First-principles data

## L12 NbIr3
HSE06 results
volume: 14.6 Å³/atom
observed: volume = 14.75 Å³/atom (diffraction)

## (0001)-oriented RhZn2Ga surface (space group P6_3/mmc), slab thickness = 11.9 Å
optB88-vdW results
density of states within about 0.2 eV of the Fermi level: 0.488 states/eV per atom

## Ba3Hf3AsP5 (space group Cm)
PBEsol results
energy of formation: -1.15 eV/atom

## RuNi3Si4 (space group R3), neutral Si-site vacancy (next to 5 Ni, 2 Ru and 6 Si), 32-atom supercell, elemental reference states
PBEsol results
defect formation energy: 0.93 eV

## (010)-oriented Zr5TiZn6 surface (space group Cmmm), slab thickness = 13.8 Å
r²SCAN+rVV10 results
density of states within about 0.2 eV of the Fermi level: 0.584 states/eV per atom

## GdBi2O4Cl (space group P4/mmm), substitutional S on the O site, sublattice concentration 1/16
PBEsol results
substitution energy: 3.87 eV

## SrB4O7 (space group Pmn21), Zn substituting for B (site 2 of 2), 1 in 16
HSE06 results
lattice constant a: 10.87 Å
lattice constant b: 4.482 Å
lattice constant c: 4.290 Å
mean distance from the doped site to its 4 nearest neighbours: 1.869 Å
change in volume per atom: 4.010 %

## Ba5Zn4Ga (space group P4/mmm)
MACE-MPA-0 (machine-learned potential) results
bulk modulus: 27 GPa